| compound | space group | case | experiment | theory | remark | volume per atom [Å^3/atom] |
|---|---|---|---|---|---|---|
| InAl₂N₃ | P3m1 | uniaxial strain ε = +1% along [0001] | - | PET-OMat-S (machine-learned potential) | - | 12.4 |
| Ta₄Nb₄CoRu | Cmmm | - | - | PET-OMat-S (machine-learned potential) | - | 17.0 |
| B₂S₂Te₉ | C2 | - | - | rVV10 | - | 30.2 |
| KTl₂InF₄ | Pm | - | - | MS0 | - | 21.2 |
| V₂TaWGe₈ | P1̄ | - | - | optB88-vdW | - | 16.0 |
| NiCu₃Al₂ | Cmmm | - | - | DFT-PBEsol | - | 12.0 |
| hexagonal zinc telluride | P6₃mc | uniaxial strain ε = +4.5% along [0001] | unstrained ZnTe (P63mc): volume 27.59 Å³/atom (diffraction) | DFT (LDA) | - | 27.3 |
| Mg2SrBr6 | P-62m | - | - | AM05 | - | 26.8 |
| RuPtO₄ | Cmmm | pressurized to 2 GPa | - | SevenNet-0 (machine-learned potential) | - | 11.0 |
| WIr | I4₁/amd | - | WIr (Pmma): volume 14.78 Å³/atom (diffraction) | DFT-HSE06 | - | 14.8 |
| CsBaBr₃ | Pnma | - | - | DFT-HSE06 | - | 42.6 |
| WCo₂GeSi₂ | P4mm | - | - | DFT-r2SCAN | - | 12.1 |
| ZrNbTiN₃ | P6₃22 | - | - | MS-B86bl | - | 11.1 |
| Ga₂Y₃N₅ | R3m | - | - | MACE-MPA-0 (machine-learned potential) | - | 16.0 |
| CaRhSn | P4/nmm | - | - | DFT-r2SCAN | - | 23.2 |
| Sn₅GeSi₃C | Cm | biaxially strained by -3% in the (001) plane | - | DFT-PBEsol | - | 23.8 |
| Mg3Zn3S2Te4 | Cm | - | - | DFT-r2SCAN | - | 27.4 |
| CsKSeS | P3m1 | - | - | MACE-MPA-0 (machine-learned potential) | - | 39.0 |
| TaCr₂Mn | F4̄3m | - | - | DFT-r2SCAN | - | 12.7 |
| wurtzite indium monoarsenide | P6₃mc | uniaxial strain ε = +0.8% along [0001] | unstrained InAs (F-43m): volume 27.79 Å³/atom (diffraction) | GFN1-xTB (tight binding) | - | 28.2 |
| Ti₂WGe₂Si₄ | C222 | - | - | PET-MAD-S 1.6 (machine-learned potential) | - | 14.2 |
| Zr2InS | R3m | - | - | PET-MAD-S 1.6 (machine-learned potential) | doubtful: it relaxed to a cell whose proportions differ from the given one's by over 8% | 20.6 |
| Mg₂BiN | R3̄m | - | - | DFT-HSE06 | - | 17.4 |
| HfZrMo₂Ge₂ | I4mm | - | - | mBEEF | - | 17.2 |